- Rb₆Zn₃V₄S₁₆ (I4̄3d), temperature: 300: Boltzmann equation in PET-MAD, on a structure that the potential relaxed and DFT didn't average lattice thermal conductivity at 300 K from the Boltzmann transport equation with a machine-learned potential 0.55 W m-1 K-1, κL along the highest-κL direction (BTE, MLIP, 300 K) 0.55 W m-1 K-1, lattice thermal conductivity along the least conductive direction at 300 K (BTE, machine-learned potential) 0.55 W m-1 K-1, κL,max/κL,min at 300 K (MLIP, BTE) 1.00, MLIP-BTE average κ_lat at 300 K with no isotope scattering 0.56 W m-1 K-1, mean frequency-normalised phonon linewidth at 300 K from MLIP-based Boltzmann transport 5.57 %
- ScVO₄ (I4₁/amd), temperature: 300: Boltzmann equation in PET-MAD, on a structure that the potential relaxed and DFT didn't average lattice thermal conductivity at 300 K from the Boltzmann transport equation with a machine-learned potential 4.11 W m-1 K-1, κL along the highest-κL direction (BTE, MLIP, 300 K) 4.41 W m-1 K-1, lattice thermal conductivity along the least conductive direction at 300 K (BTE, machine-learned potential) 3.96 W m-1 K-1, κL,max/κL,min at 300 K (MLIP, BTE) 1.11, MLIP-BTE average κ_lat at 300 K with no isotope scattering 4.12 W m-1 K-1, mean frequency-normalised phonon linewidth at 300 K from MLIP-based Boltzmann transport 3.58 %
- KAlSi3As2 (R3m), temperature: 300: Boltzmann equation in PET-MAD, on a structure that the potential relaxed and DFT didn't average lattice thermal conductivity at 300 K from the Boltzmann transport equation with a machine-learned potential 9.36 W m-1 K-1, κL along the highest-κL direction (BTE, MLIP, 300 K) 13.00 W m-1 K-1, lattice thermal conductivity along the least conductive direction at 300 K (BTE, machine-learned potential) 2.08 W m-1 K-1, κL,max/κL,min at 300 K (MLIP, BTE) 6.26, MLIP-BTE average κ_lat at 300 K with no isotope scattering 9.55 W m-1 K-1, mean frequency-normalised phonon linewidth at 300 K from MLIP-based Boltzmann transport 0.75 %
- CsVTeO₆ (Pnma), temperature: 300: Boltzmann equation in PET-MAD, on a structure that the potential relaxed and DFT didn't average lattice thermal conductivity at 300 K from the Boltzmann transport equation with a machine-learned potential 3.52 W m-1 K-1, κL along the highest-κL direction (BTE, MLIP, 300 K) 4.15 W m-1 K-1, lattice thermal conductivity along the least conductive direction at 300 K (BTE, machine-learned potential) 3.13 W m-1 K-1, κL,max/κL,min at 300 K (MLIP, BTE) 1.33, MLIP-BTE average κ_lat at 300 K with no isotope scattering 3.54 W m-1 K-1, mean frequency-normalised phonon linewidth at 300 K from MLIP-based Boltzmann transport 1.85 %
- Pt₃SnO₈ (R3̄m), temperature: 300: Boltzmann equation in PET-MAD, on a structure that the potential relaxed and DFT didn't average lattice thermal conductivity at 300 K from the Boltzmann transport equation with a machine-learned potential 47.09 W m-1 K-1, κL along the highest-κL direction (BTE, MLIP, 300 K) 49.09 W m-1 K-1, lattice thermal conductivity along the least conductive direction at 300 K (BTE, machine-learned potential) 43.07 W m-1 K-1, κL,max/κL,min at 300 K (MLIP, BTE) 1.14, MLIP-BTE average κ_lat at 300 K with no isotope scattering 49.01 W m-1 K-1, mean frequency-normalised phonon linewidth at 300 K from MLIP-based Boltzmann transport 0.35 %
- MgBeTe₂ (P4̄m2), temperature: 300: Boltzmann equation in PET-MAD, on a structure that the potential relaxed and DFT didn't average lattice thermal conductivity at 300 K from the Boltzmann transport equation with a machine-learned potential 22.09 W m-1 K-1, κL along the highest-κL direction (BTE, MLIP, 300 K) 23.88 W m-1 K-1, lattice thermal conductivity along the least conductive direction at 300 K (BTE, machine-learned potential) 18.50 W m-1 K-1, κL,max/κL,min at 300 K (MLIP, BTE) 1.29, MLIP-BTE average κ_lat at 300 K with no isotope scattering 24.90 W m-1 K-1, mean frequency-normalised phonon linewidth at 300 K from MLIP-based Boltzmann transport 0.68 %
- VFeRuAl (F4̄3m), temperature: 300: Boltzmann equation in PET-MAD, on a structure that the potential relaxed and DFT didn't average lattice thermal conductivity at 300 K from the Boltzmann transport equation with a machine-learned potential 35.00 W m-1 K-1, κL along the highest-κL direction (BTE, MLIP, 300 K) 35.00 W m-1 K-1, lattice thermal conductivity along the least conductive direction at 300 K (BTE, machine-learned potential) 35.00 W m-1 K-1, κL,max/κL,min at 300 K (MLIP, BTE) 1.00, MLIP-BTE average κ_lat at 300 K with no isotope scattering 38.25 W m-1 K-1, mean frequency-normalised phonon linewidth at 300 K from MLIP-based Boltzmann transport 0.30 %
- Lu₃Ni₂Sb₃O₁₄ (C2), temperature: 300: Boltzmann equation in PET-OMat, on a structure that the potential relaxed and DFT didn't average lattice thermal conductivity at 300 K from the Boltzmann transport equation with a machine-learned potential 1.42 W m-1 K-1, κL along the highest-κL direction (BTE, MLIP, 300 K) 1.59 W m-1 K-1, lattice thermal conductivity along the least conductive direction at 300 K (BTE, machine-learned potential) 1.33 W m-1 K-1, κL,max/κL,min at 300 K (MLIP, BTE) 1.20, MLIP-BTE average κ_lat at 300 K with no isotope scattering 1.42 W m-1 K-1, mean frequency-normalised phonon linewidth at 300 K from MLIP-based Boltzmann transport 7.53 %
- CuPtO₂ (I4̄m2), temperature: 300, grain: 50: Boltzmann equation in PET-OMat, on a structure that the potential relaxed and DFT didn't average lattice thermal conductivity at 300 K from the Boltzmann transport equation with a machine-learned potential 12.66 W m-1 K-1, κL along the highest-κL direction (BTE, MLIP, 300 K) 16.53 W m-1 K-1, lattice thermal conductivity along the least conductive direction at 300 K (BTE, machine-learned potential) 10.73 W m-1 K-1, κL,max/κL,min at 300 K (MLIP, BTE) 1.54, MLIP-BTE average κ_lat at 300 K with no isotope scattering 12.78 W m-1 K-1, mean frequency-normalised phonon linewidth at 300 K from MLIP-based Boltzmann transport 1.03 %
- NaIrSe₂ (R3̄m), temperature: 300: Boltzmann equation in PET-MAD, on a structure that the potential relaxed and DFT didn't average lattice thermal conductivity at 300 K from the Boltzmann transport equation with a machine-learned potential 5.06 W m-1 K-1, κL along the highest-κL direction (BTE, MLIP, 300 K) 6.84 W m-1 K-1, lattice thermal conductivity along the least conductive direction at 300 K (BTE, machine-learned potential) 1.51 W m-1 K-1, κL,max/κL,min at 300 K (MLIP, BTE) 4.52, MLIP-BTE average κ_lat at 300 K with no isotope scattering 5.11 W m-1 K-1, mean frequency-normalised phonon linewidth at 300 K from MLIP-based Boltzmann transport 1.96 %
- Mg₄VO₅ (R3̄m), temperature: 300: Boltzmann equation in PET-OMat, on a structure that the potential relaxed and DFT didn't average lattice thermal conductivity at 300 K from the Boltzmann transport equation with a machine-learned potential 18.35 W m-1 K-1, κL along the highest-κL direction (BTE, MLIP, 300 K) 20.42 W m-1 K-1, lattice thermal conductivity along the least conductive direction at 300 K (BTE, machine-learned potential) 14.21 W m-1 K-1, κL,max/κL,min at 300 K (MLIP, BTE) 1.44, MLIP-BTE average κ_lat at 300 K with no isotope scattering 19.73 W m-1 K-1, mean frequency-normalised phonon linewidth at 300 K from MLIP-based Boltzmann transport 0.93 %
- Au₂SnS₂ (P2₁/c), temperature: 300: Boltzmann equation in PET-MAD, on a structure that the potential relaxed and DFT didn't average lattice thermal conductivity at 300 K from the Boltzmann transport equation with a machine-learned potential 0.28 W m-1 K-1, κL along the highest-κL direction (BTE, MLIP, 300 K) 0.32 W m-1 K-1, lattice thermal conductivity along the least conductive direction at 300 K (BTE, machine-learned potential) 0.24 W m-1 K-1, κL,max/κL,min at 300 K (MLIP, BTE) 1.33, MLIP-BTE average κ_lat at 300 K with no isotope scattering 0.28 W m-1 K-1, mean frequency-normalised phonon linewidth at 300 K from MLIP-based Boltzmann transport 6.80 %
- CdHfN₂ (I4̄2d), temperature: 300: Boltzmann equation in PET-MAD, on a structure that the potential relaxed and DFT didn't average lattice thermal conductivity at 300 K from the Boltzmann transport equation with a machine-learned potential 23.59 W m-1 K-1, κL along the highest-κL direction (BTE, MLIP, 300 K) 25.19 W m-1 K-1, lattice thermal conductivity along the least conductive direction at 300 K (BTE, machine-learned potential) 22.79 W m-1 K-1, κL,max/κL,min at 300 K (MLIP, BTE) 1.11, MLIP-BTE average κ_lat at 300 K with no isotope scattering 24.45 W m-1 K-1, mean frequency-normalised phonon linewidth at 300 K from MLIP-based Boltzmann transport 0.70 %
- CaPtO₃ (Cmcm), temperature: 300: Boltzmann equation in PET-MAD, on a structure that the potential relaxed and DFT didn't average lattice thermal conductivity at 300 K from the Boltzmann transport equation with a machine-learned potential 27.98 W m-1 K-1, MLIP-BTE average κ_lat at 300 K with no isotope scattering 28.42 W m-1 K-1, mean frequency-normalised phonon linewidth at 300 K from MLIP-based Boltzmann transport 0.71 %, wave-like tunneling fraction of κL at 300 K from the Boltzmann transport equation with a machine learning potential 0.64 %, 4-phonon scattering normalised by total scattering for heat-transporting modes at 300 K (phonon Boltzmann equation, MLFF) 5.1 %, phonon mean-free-path at a normalised accumulated thermal conductivity of 0.5 at 300 K (Peierls–Boltzmann equation, ML interatomic potential) 49.5 nm
- Cd₂SnSiAs₄ (I4̄), temperature: 300, grain: 50: Boltzmann equation in PET-MAD, on a structure that the potential relaxed and DFT didn't average lattice thermal conductivity at 300 K from the Boltzmann transport equation with a machine-learned potential 6.65 W m-1 K-1, κL along the highest-κL direction (BTE, MLIP, 300 K) 6.84 W m-1 K-1, lattice thermal conductivity along the least conductive direction at 300 K (BTE, machine-learned potential) 6.29 W m-1 K-1, κL,max/κL,min at 300 K (MLIP, BTE) 1.09, MLIP-BTE average κ_lat at 300 K with no isotope scattering 6.75 W m-1 K-1, mean frequency-normalised phonon linewidth at 300 K from MLIP-based Boltzmann transport 1.11 %
- AgBe₂AlO₄ (P3̄m1), temperature: 300: Boltzmann equation in PET-MAD, on a structure that the potential relaxed and DFT didn't average lattice thermal conductivity at 300 K from the Boltzmann transport equation with a machine-learned potential 65.51 W m-1 K-1, κL along the highest-κL direction (BTE, MLIP, 300 K) 87.11 W m-1 K-1, lattice thermal conductivity along the least conductive direction at 300 K (BTE, machine-learned potential) 22.31 W m-1 K-1, κL,max/κL,min at 300 K (MLIP, BTE) 3.90, MLIP-BTE average κ_lat at 300 K with no isotope scattering 67.70 W m-1 K-1, mean frequency-normalised phonon linewidth at 300 K from MLIP-based Boltzmann transport 0.50 %
- TiGeO₄ (Cmmm), temperature: 300: Boltzmann equation in PET-MAD, on a structure that the potential relaxed and DFT didn't average lattice thermal conductivity at 300 K from the Boltzmann transport equation with a machine-learned potential 17.30 W m-1 K-1, κL along the highest-κL direction (BTE, MLIP, 300 K) 25.17 W m-1 K-1, lattice thermal conductivity along the least conductive direction at 300 K (BTE, machine-learned potential) 12.12 W m-1 K-1, κL,max/κL,min at 300 K (MLIP, BTE) 2.08, MLIP-BTE average κ_lat at 300 K with no isotope scattering 17.57 W m-1 K-1, mean frequency-normalised phonon linewidth at 300 K from MLIP-based Boltzmann transport 2.45 %
- CuTaSe₂ (P6₃mc), temperature: 300: Boltzmann equation in PET-MAD, on a structure that the potential relaxed and DFT didn't average lattice thermal conductivity at 300 K from the Boltzmann transport equation with a machine-learned potential 3.87 W m-1 K-1, κL along the highest-κL direction (BTE, MLIP, 300 K) 4.51 W m-1 K-1, lattice thermal conductivity along the least conductive direction at 300 K (BTE, machine-learned potential) 2.59 W m-1 K-1, κL,max/κL,min at 300 K (MLIP, BTE) 1.74, MLIP-BTE average κ_lat at 300 K with no isotope scattering 3.89 W m-1 K-1, mean frequency-normalised phonon linewidth at 300 K from MLIP-based Boltzmann transport 3.14 %
- K₂CuAl₃Te₆ (C2/c), temperature: 300: Boltzmann equation in PET-MAD, on a structure that the potential relaxed and DFT didn't average lattice thermal conductivity at 300 K from the Boltzmann transport equation with a machine-learned potential 0.39 W m-1 K-1, κL along the highest-κL direction (BTE, MLIP, 300 K) 0.49 W m-1 K-1, lattice thermal conductivity along the least conductive direction at 300 K (BTE, machine-learned potential) 0.25 W m-1 K-1, κL,max/κL,min at 300 K (MLIP, BTE) 1.97, MLIP-BTE average κ_lat at 300 K with no isotope scattering 0.39 W m-1 K-1, mean frequency-normalised phonon linewidth at 300 K from MLIP-based Boltzmann transport 4.94 %
- BaSrCe₂As₄ (Imma), temperature: 300: Boltzmann equation in PET-OMat, on a structure that the potential relaxed and DFT didn't average lattice thermal conductivity at 300 K from the Boltzmann transport equation with a machine-learned potential 5.87 W m-1 K-1, κL along the highest-κL direction (BTE, MLIP, 300 K) 6.28 W m-1 K-1, lattice thermal conductivity along the least conductive direction at 300 K (BTE, machine-learned potential) 5.50 W m-1 K-1, κL,max/κL,min at 300 K (MLIP, BTE) 1.14, MLIP-BTE average κ_lat at 300 K with no isotope scattering 5.90 W m-1 K-1, mean frequency-normalised phonon linewidth at 300 K from MLIP-based Boltzmann transport 0.73 %
- HfGeO₄ (I4₁/a), temperature: 300: Boltzmann equation in PET-MAD, on a structure that the potential relaxed and DFT didn't average lattice thermal conductivity at 300 K from the Boltzmann transport equation with a machine-learned potential 11.94 W m-1 K-1, κL along the highest-κL direction (BTE, MLIP, 300 K) 13.80 W m-1 K-1, lattice thermal conductivity along the least conductive direction at 300 K (BTE, machine-learned potential) 8.21 W m-1 K-1, κL,max/κL,min at 300 K (MLIP, BTE) 1.68, MLIP-BTE average κ_lat at 300 K with no isotope scattering 12.06 W m-1 K-1, mean frequency-normalised phonon linewidth at 300 K from MLIP-based Boltzmann transport 1.13 %
- Be2SnGeAs4 (I-4), temperature: 300: Boltzmann equation in PET-MAD, on a structure that the potential relaxed and DFT didn't average lattice thermal conductivity at 300 K from the Boltzmann transport equation with a machine-learned potential 27.95 W m-1 K-1, κL along the highest-κL direction (BTE, MLIP, 300 K) 29.34 W m-1 K-1, lattice thermal conductivity along the least conductive direction at 300 K (BTE, machine-learned potential) 25.17 W m-1 K-1, κL,max/κL,min at 300 K (MLIP, BTE) 1.17, MLIP-BTE average κ_lat at 300 K with no isotope scattering 29.56 W m-1 K-1, mean frequency-normalised phonon linewidth at 300 K from MLIP-based Boltzmann transport 0.33 %
- ordered Mg₀.₂₅Zn₀.₇₅O (R3m), temperature: 300, grain: 20: Boltzmann equation in PET-MAD, on a structure that the potential relaxed and DFT didn't average lattice thermal conductivity at 300 K from the Boltzmann transport equation with a machine-learned potential 36.23 W m-1 K-1, κL along the highest-κL direction (BTE, MLIP, 300 K) 41.96 W m-1 K-1, lattice thermal conductivity along the least conductive direction at 300 K (BTE, machine-learned potential) 24.77 W m-1 K-1, κL,max/κL,min at 300 K (MLIP, BTE) 1.69, MLIP-BTE average κ_lat at 300 K with no isotope scattering 39.71 W m-1 K-1, mean frequency-normalised phonon linewidth at 300 K from MLIP-based Boltzmann transport 0.75 %
- Ag₂AlIrO₄ (P2/c), temperature: 300, grain: 50: Boltzmann equation in PET-MAD, on a structure that the potential relaxed and DFT didn't average lattice thermal conductivity at 300 K from the Boltzmann transport equation with a machine-learned potential 17.10 W m-1 K-1, κL along the highest-κL direction (BTE, MLIP, 300 K) 18.72 W m-1 K-1, lattice thermal conductivity along the least conductive direction at 300 K (BTE, machine-learned potential) 15.52 W m-1 K-1, κL,max/κL,min at 300 K (MLIP, BTE) 1.21, MLIP-BTE average κ_lat at 300 K with no isotope scattering 17.40 W m-1 K-1, mean frequency-normalised phonon linewidth at 300 K from MLIP-based Boltzmann transport 0.80 %
- NaMgAs (P4/nmm), temperature: 300: Boltzmann equation in PET-MAD, on a structure that the potential relaxed and DFT didn't average lattice thermal conductivity at 300 K from the Boltzmann transport equation with a machine-learned potential 2.38 W m-1 K-1, κL along the highest-κL direction (BTE, MLIP, 300 K) 2.87 W m-1 K-1, lattice thermal conductivity along the least conductive direction at 300 K (BTE, machine-learned potential) 1.40 W m-1 K-1, κL,max/κL,min at 300 K (MLIP, BTE) 2.06, MLIP-BTE average κ_lat at 300 K with no isotope scattering 2.43 W m-1 K-1, mean frequency-normalised phonon linewidth at 300 K from MLIP-based Boltzmann transport 5.85 %
- SbBO₄ (I4̄), temperature: 300: Boltzmann equation in PET-MAD, on a structure that the potential relaxed and DFT didn't average lattice thermal conductivity at 300 K from the Boltzmann transport equation with a machine-learned potential 11.13 W m-1 K-1, κL along the highest-κL direction (BTE, MLIP, 300 K) 12.54 W m-1 K-1, lattice thermal conductivity along the least conductive direction at 300 K (BTE, machine-learned potential) 8.32 W m-1 K-1, κL,max/κL,min at 300 K (MLIP, BTE) 1.51, MLIP-BTE average κ_lat at 300 K with no isotope scattering 11.20 W m-1 K-1, mean frequency-normalised phonon linewidth at 300 K from MLIP-based Boltzmann transport 1.22 %
- PbSnO3 (R-3), temperature: 300: Boltzmann equation in PET-MAD, on a structure that the potential relaxed and DFT didn't average lattice thermal conductivity at 300 K from the Boltzmann transport equation with a machine-learned potential 11.30 W m-1 K-1, MLIP-BTE average κ_lat at 300 K with no isotope scattering 11.38 W m-1 K-1, mean frequency-normalised phonon linewidth at 300 K from MLIP-based Boltzmann transport 1.31 %, wave-like tunneling fraction of κL at 300 K from the Boltzmann transport equation with a machine learning potential 1.92 %, 4-phonon scattering normalised by total scattering for heat-transporting modes at 300 K (phonon Boltzmann equation, MLFF) 4.9 %, phonon mean-free-path at a normalised accumulated thermal conductivity of 0.5 at 300 K (Peierls–Boltzmann equation, ML interatomic potential) 108.8 nm
- RuBe4Si (F-43m), temperature: 300: Boltzmann equation in PET-MAD, on a structure that the potential relaxed and DFT didn't (remark: without scattering by electrons) average lattice thermal conductivity at 300 K from the Boltzmann transport equation with a machine-learned potential 19.56 W m-1 K-1, κL along the highest-κL direction (BTE, MLIP, 300 K) 19.56 W m-1 K-1, lattice thermal conductivity along the least conductive direction at 300 K (BTE, machine-learned potential) 19.56 W m-1 K-1, κL,max/κL,min at 300 K (MLIP, BTE) 1.00, MLIP-BTE average κ_lat at 300 K with no isotope scattering 20.37 W m-1 K-1, κ_lat (a axis, 300 K, MLIP-BTE) 19.56 W m-1 K-1
- TlBiCu₄W₂O₁₂ (P2₁2₁2₁), temperature: 300: Boltzmann equation in PET-OMat, on a structure that the potential relaxed and DFT didn't average lattice thermal conductivity at 300 K from the Boltzmann transport equation with a machine-learned potential 0.84 W m-1 K-1, κL along the highest-κL direction (BTE, MLIP, 300 K) 1.03 W m-1 K-1, lattice thermal conductivity along the least conductive direction at 300 K (BTE, machine-learned potential) 0.56 W m-1 K-1, κL,max/κL,min at 300 K (MLIP, BTE) 1.84, MLIP-BTE average κ_lat at 300 K with no isotope scattering 0.84 W m-1 K-1, mean frequency-normalised phonon linewidth at 300 K from MLIP-based Boltzmann transport 3.43 %
- FeCrF₆ (P312), temperature: 300: Boltzmann equation in PET-OMat, on a structure that the potential relaxed and DFT didn't average lattice thermal conductivity at 300 K from the Boltzmann transport equation with a machine-learned potential 11.65 W m-1 K-1, κL along the highest-κL direction (BTE, MLIP, 300 K) 16.02 W m-1 K-1, lattice thermal conductivity along the least conductive direction at 300 K (BTE, machine-learned potential) 9.46 W m-1 K-1, κL,max/κL,min at 300 K (MLIP, BTE) 1.69, MLIP-BTE average κ_lat at 300 K with no isotope scattering 11.67 W m-1 K-1, mean frequency-normalised phonon linewidth at 300 K from MLIP-based Boltzmann transport 1.53 %
- VO₂ (Pnma), temperature: 300: Boltzmann equation in PET-OMat, on a structure that the potential relaxed and DFT didn't average lattice thermal conductivity at 300 K from the Boltzmann transport equation with a machine-learned potential 10.95 W m-1 K-1, κL along the highest-κL direction (BTE, MLIP, 300 K) 15.62 W m-1 K-1, lattice thermal conductivity along the least conductive direction at 300 K (BTE, machine-learned potential) 8.00 W m-1 K-1, κL,max/κL,min at 300 K (MLIP, BTE) 1.95, MLIP-BTE average κ_lat at 300 K with no isotope scattering 10.96 W m-1 K-1, mean frequency-normalised phonon linewidth at 300 K from MLIP-based Boltzmann transport 2.81 %; vs experiment: VO2 (P21/c): thermal conductivity = 3.5 W/(m K) (polycrystal, 99% dense, 295 K, laser flash)
- Li₂Zn₂Al₂AsP₃ (P4̄m2), temperature: 300: Boltzmann equation in PET-MAD, on a structure that the potential relaxed and DFT didn't average lattice thermal conductivity at 300 K from the Boltzmann transport equation with a machine-learned potential 9.35 W m-1 K-1, κL along the highest-κL direction (BTE, MLIP, 300 K) 10.99 W m-1 K-1, lattice thermal conductivity along the least conductive direction at 300 K (BTE, machine-learned potential) 6.08 W m-1 K-1, κL,max/κL,min at 300 K (MLIP, BTE) 1.81, MLIP-BTE average κ_lat at 300 K with no isotope scattering 9.59 W m-1 K-1, mean frequency-normalised phonon linewidth at 300 K from MLIP-based Boltzmann transport 1.04 %